DFT results

RPBE run on tetragonal CsOH·2H2O in P4mm, No. 99, compare: structure finished: V0 (RPBE) = 13.92 A^3/atom, RPBE formation energy = -1.058 eV per atom [lab value: CsH5O3 (Pca21): volume = 11.31 Å³/atom (diffraction)]
RPBE run on K2NaIF2 in P4/mmm, compare: mixture finished: V0 (RPBE) = 27.08 A^3/atom, RPBE formation energy = -2.214 eV per atom